Al4InP3Se3 [Pmm2] was studied in SCAN+rVV10, where its volume equals 23 Å³ per atom.
r-BN [R3m] (at 1.5 GPa) was studied in GFN1-xTB (tight binding), where its volume equals 8 Å³ per atom. In experiments on BN (F-43m) at ambient pressure, the volume is 5.91 Å³/atom (diffraction).